Computed values

With r2SCAN+rVV10, we obtain for CoAlHfTe3 (space group P-3m1, No. 164) a crystal density of 6.77 g/cm³ and a cohesion energy of 4.37 eV/atom.

Calculations on K2GeAs2 (space group Ibam, No. 72) with DFT-r2SCAN yield a bulk modulus B_0 of 23 GPa.

With PBEsol ΔSCF, scaled to measurement, we obtain for GdLuSiO5 (space group P2_1/c, No. 14) a position of the lowest-energy 4f-5d absorption band of trivalent cerium of 3.39 eV and an emission energy E_em of the 5d → 4f transition of Ce³⁺ of 2.90 eV.

Calculations on the Cd3TeI4(116) surface (space group I-4m2, No. 119) with r2SCAN+rVV10 yield a surface energy per unit area of 0.3 J m-2.

When GeS2 (P21/c) is measured, the formation enthalpy is -125 kJ/mol (at 298 K, by fluorine bomb calorimetry). Calculations on GeS2 (space group I-43m, No. 217) with r2SCAN+rVV10 yield a ΔE_f of -0.4 eV/atom.

With r2SCAN+rVV10, we obtain for Th4O7 (space group Fd-3m, No. 227) a bulk modulus B_0 of 185 GPa.

Calculations on Ca3AlP3 (space group P6_3/m, No. 176) with DFT-r2SCAN yield a crystal density of 2.20 g/cm³, an energy above the convex hull of competing phases of 92 meV atom⁻¹ and a cohesion energy of 4.05 eV/atom.

With DFT-r2SCAN, we obtain for the half-Heusler MgCuSb(110) surface a surface energy per unit area of 0.8 J m-2.